Computed values

vdW-DF3-opt2 run on K2NiF4-type Ba2ZrS4 finished: cell length a = 4.946 angstrom, c-axis length = 15.694 angstrom; vs expt.: a = 4.854, c = 15.911 Å (single crystal, 100 K, single-crystal X-ray diffraction)
B3LYP run on CeRhAs [Pnma] finished: local spin moment on Ce = 1.00 Bohr magnetons
vdW-DF3-opt2 run on scheelite-type lead tungstate [#88] finished: E_f = -2.1 eV atom⁻¹; vs expt.: formation enthalpy = -1122 kJ/mol (298 K)
DFT (PBEsol) run on K2Mo3O10 (potassium trimolybdate) [#15] finished: E_f = -2.1 eV atom⁻¹
LAK run on hexagonal Laves phase YOs2 finished: cell length a = 5.350 angstrom, c-axis length = 8.920 angstrom; vs expt.: a = 5.307, c = 8.786 Å (MgZn2 type (C14))
rVV10 run on EuF2 (europium(II) fluoride) [#225] (remark: without LO-TO splitting) finished: highest optical phonon frequency at Γ = 279 cm⁻¹
HSEsol run on chalcopyrite ZnGeAs2 [I-42d] finished: volume per atom = 22 Å³ per atom; vs expt.: volume = 22.40 Å³/atom (diffraction)
DFT (PBE) run on rock-salt potassium chloride [#225] finished: bulk modulus K = 16 GPa; vs expt.: bulk modulus = 17.4 GPa (NaCl structure, 298 K, adiabatic)
HSE06+D3 run on KEuSiS4 [#4] finished: computed min. direct gap = 1.13 eV; vs expt.: band gap = 1.72 eV
r2SCAN meta-GGA run on Tl3PS4 (thallium tetrathiophosphate) [#62] finished: volume per atom = 28 Å³ per atom; vs expt.: volume = 26.53 Å³/atom (diffraction)
r²SCAN+D4 run on cubic perovskite potassium niobate finished: bulk modulus K = 197 GPa; vs expt.: KNbO3 (perovskite, Amm2): bulk modulus = 138 GPa
DD-RSH-CAM with spin-orbit coupling run on Zn3P2S8 [#118], r2SCAN-optimized structure finished: computed band-gap energy = 4.0 eV; vs expt.: band gap = 3.12 eV (optical)
r²SCAN+D4 run on CaZn2P2 [#164] finished: volume per atom = 19 Å³ per atom; vs expt.: volume = 19.31 Å³/atom (diffraction)
r²SCAN+rVV10, at 300 K with vibrations run on ZB indium arsenide finished: volume per atom = 28 Å³ per atom; vs expt.: volume = 27.79 Å³/atom (diffraction)
PET-OMAD, Reuss's bound at 300 K, on a structure that the potential relaxed and DFT didn't run on BaV2O6·H2O [#19] finished: bulk modulus K = 26 GPa
RPBE run on B2 ScPd finished: cell length a = 3.348 angstrom; vs expt.: a = 3.282 Å (CsCl type)
revPBE+D3 run on tetragonal zircon bismuth vanadate finished: volume per atom = 14 Å³ per atom; vs expt.: volume = 14.63 Å³/atom (diffraction)
PET-OMATPES (a learned potential that was trained on r²SCAN), at its own relaxed structure and not DFT's run on CsCl-type thallium bromide finished: volume per atom = 32 Å³ per atom; vs expt.: volume = 31.52 Å³/atom (diffraction)
revTPSS run on α-bismuth triborate finished: modulus of elasticity in shear (isotropic) = 25.3 GPa, polycrystalline Young's modulus E = 64.1 GPa, Poisson's ratio (polycrystalline average) = 0.267, second-order elastic constant C11 = 180 GPa, second-order elastic constant C12 = 64.2 GPa, second-order elastic constant C13 = 60.7 GPa
HSEsol run on cubic zirconium nitride finished: bulk modulus K = 289 GPa; vs expt.: bulk modulus = 248 GPa
rVV10 run on Cs2Hg3S4 [#72] finished: computed min. direct gap = 1.58 eV; vs expt.: band gap = 2.81 eV (direct)
HSE06 hybrid DFT run on SbSeI (antimony selenoiodide) [#62] finished: E_f = -0.3 eV atom⁻¹; vs expt.: formation enthalpy = -22.3 kcal/mol (vapour pressure measurement)
DFT (PBEsol) run on hauerite (MnS2) [Pa-3] finished: volume per atom = 13 Å³ per atom; vs expt.: volume = 18.76 Å³/atom (diffraction)
HSEsol run on TmIn3 [Pm-3m] finished: cell length a = 4.533 angstrom; vs expt.: a = 4.561 Å (ordered Cu3Au type)
rev-vdW-DF2 run on CuP2 (copper diphosphide) [#14] finished: computed min. direct gap = 0.86 eV
r2SCAN meta-GGA run on Na3Sn2ClF6 [#167] finished: volume per atom = 17 Å³ per atom
LC-ωPBE run on spinel zinc ferrite [#227], lattice parameters and atomic positions from r2SCAN+U finished: computed band-gap energy = 8.1 eV; vs expt.: band gap = 1.92 eV (spinel)
r2SCAN meta-GGA run on BiSbTeSe2 [R3m] finished: volume per atom = 31 Å³ per atom
DFT-LDA run on Fe3Al (triiron aluminide) [#225] (remark: in its own antiferromagnetic order) finished: total magnetic moment per atom = 0.0 μB/atom; vs expt.: saturation moment per atom = 1.3 μB
r²SCAN+U run on rutile-type iron(II) fluoride finished: E_f = -2.5 eV atom⁻¹; vs expt.: formation enthalpy = -715 kJ/mol (powder, 298.15 K, solid-electrolyte EMF at 897-1098 K)
QSGW with the vertex run on γ-germanium nitride [#227], r2SCAN-optimized structure finished: computed band-gap energy = 4.2 eV
r²SCAN0 run on orthorhombic barium iodide [#62] finished: E_f = -2.2 eV atom⁻¹; vs expt.: formation enthalpy = -605 kJ/mol (PbCl2 type)